| crystal | space group | system | theory | remark | result | measured |
|---|---|---|---|---|---|---|
| NaCl-type ZrP | - | - | r²SCAN | - | formation energy -1.51 eV per atom | - |
| Pd<sub>2</sub>NiO<sub>3</sub> | No. 6 | - | r²SCAN+U | - | largest atomic moment 1.68 μB; magnetisation 0.03 T; size of the spin polarisation at Fermi level 24 %; lead of parallel spins over the best other order -57 meV per magnetic atom | - |
| Nb3Rh2As2 | P21/m | - | PET-MAD, harmonic, on a structure that the potential relaxed and DFT didn't | - | lowest optical phonon at Γ (negative if imaginary) by a learned potential 85 cm⁻¹; highest phonon at Γ without the LO shift by a learned potential 295 cm⁻¹; lowest phonon among the waves that double the cell (negative if imaginary) by a learned potential 50 cm⁻¹; most imaginary phonon (negative, or 0 if there is none) by a learned potential 0 cm⁻¹; top of the phonon spectrum by a learned potential 297 cm⁻¹; mean phonon frequency by a learned potential 173 cm⁻¹ | - |
| Ta<sub>6</sub>Hf<sub>5</sub>Ba<sub>4</sub>Li<sub>2</sub>O<sub>23</sub> | No. 164 | - | HSE06 | - | theoretical band gap 1.08 eV | - |
| Fe<sub>2</sub>Mg<sub>2</sub>O<sub>5</sub> | No. 164 | - | r²SCAN | - | density 4.06 g/cm³; energy above competing phases 90 meV/atom; cohesive energy 5.18 eV/atom | - |
| TaIrRuSe<sub>6</sub> | No. 62 | - | r²SCAN+rVV10 | - | volume 21.5 Å³ per atom | - |
| Be<sub>2</sub>Sb<sub>2</sub>O<sub>7</sub> | No. 2 | - | PBEsol | - | volume 10.3 Å³ per atom | - |
| Al<sub>4</sub>Ni<sub>3</sub>Tc<sub>7</sub>V<sub>7</sub>B<sub>14</sub> | No. 38 | - | HSE06 | - | theoretical band gap 0.00 eV | - |
| RaZrF6 | Fm-3m | (320) surface | r²SCAN | - | surface energy 0.34 J/m² | - |
| In<sub>2</sub>Hf<sub>2</sub>Se<sub>12</sub>P<sub>2</sub> | No. 2 | - | r²SCAN | - | volume 27.2 Å³ per atom | - |
| KCr2OsO6 | P6322 | - | r²SCAN+U | the magnetic order is undecided | net magnetic moment 0.00 μB per atom | - |
| Zn<sub>2</sub>Sr<sub>2</sub>SiN<sub>4</sub> | No. 68 | - | r²SCAN | - | formation energy -0.78 eV per atom | - |
| Fe<sub>4</sub>SrSb<sub>12</sub> | No. 204 | - | PBEsol+DMFT at 600 K with a fixed double counting | - | magnetic ions' share of the states at the poorer edge of the gap by DMFT, taken as 0 if there is no gap or a wide band sets it 0.00 % | - |
| α-GeSe | No. 62 | - | r²SCAN+rVV10 | - | volume 23.4 Å³ per atom | volume = 22.91 Å³/atom (diffraction) |
| Hf<sub>5</sub>B<sub>2</sub> | No. 65 | - | r²SCAN | - | formation energy -0.38 eV per atom | - |
| Ca<sub>4</sub>ZrSi<sub>4</sub>O<sub>14</sub>·5H<sub>2</sub>O | No. 1 | - | r²SCAN+rVV10 | - | density 2.96 g/cm³; energy above competing phases 39 meV/atom; cohesive energy 5.37 eV/atom | - |
| BiOF (100) | No. 57 | - | r²SCAN | - | ionization potential 7.01 eV | - |
| FeCuO<sub>2</sub> | No. 62 | - | HSE06 | - | largest atomic moment 3.74 μB; magnetisation 0.00 T; lead of parallel spins over the best other order -244 meV per magnetic atom | FeCuO2 (delafossite, rhombohedral, R-3m): saturation moment per atom = 1.25 μB (powder, in a saturating field, 8 K, pulsed-field magnetization); FeCuO2 (R-3m): ordered moment = 4.4 μB (for Fe, by neutron diffraction) |
| SnIn<sub>4</sub>NaSb<sub>3</sub> | No. 215 | - | r²SCAN+rVV10 | - | density 5.47 g/cm³; energy above competing phases 36 meV/atom; cohesive energy 2.80 eV/atom; states at Fermi level 0.00 per eV per atom | - |
| BiYO<sub>4</sub> | No. 13 | - | HSE06 | - | theoretical least direct gap 2.21 eV | - |
| Li7O3 | R-3 | - | r²SCAN | - | net magnetic moment 0.00 μB per atom | - |
| CoMg<sub>6</sub>O<sub>8</sub> | No. 225 | - | r²SCAN+U | - | largest atomic moment 1.05 μB; magnetisation 0.00 T; lead of parallel spins over the best other order -1 meV per magnetic atom | - |
| TiO<sub>2</sub> | No. 224 | - | r²SCAN | - | density 3.55 g/cm³; energy above competing phases 222 meV/atom; cohesive energy 6.56 eV/atom | TiO2 (phase not stated): cohesive energy = 458 kcal/mol (experimental atomization energy); TiO2 (tetragonal): density = 4.27 g/cm³ |
| Hf3N4 | Pnma | - | r²SCAN | - | volume 13.2 Å³ per atom | Hf3N4 (I-43d): volume = 10.75 Å³/atom (diffraction) |
| FeSbAs | No. 31 | - | r²SCAN | - | formation energy -0.01 eV per atom | - |
| NiFe2SiO6 | Pna21 | - | r²SCAN+U | - | formation energy -1.99 eV per atom | - |
| Fe3Ni | P4/mmm | - | r²SCAN | - | shear modulus 82 GPa; Young's modulus 215 GPa | - |
| Mo<sub>2</sub>SrO<sub>4</sub> | No. 1 | - | r²SCAN | - | density 6.28 g/cm³; energy above competing phases 72 meV/atom; cohesive energy 5.79 eV/atom | - |
| Al<sub>2</sub>CrMoGe<sub>2</sub> | No. 5 | - | r²SCAN | - | density 6.56 g/cm³; energy above competing phases 34 meV/atom; cohesive energy 4.19 eV/atom; states at Fermi level 0.21 per eV per atom | - |
| Pt3CTe | P-3m1 | - | r²SCAN+rVV10 | - | volume 17.8 Å³ per atom | - |
| AlMn<sub>3</sub>Ti<sub>2</sub> (10-12) | No. 194 | - | r²SCAN | - | work function 3.87 eV | - |
| Bi2MnHfS6 | C2/m | - | r²SCAN+rVV10 | - | largest atomic moment 4.24 μB; magnetisation 0.00 T; lead of parallel spins over the best other order -16 meV per magnetic atom | - |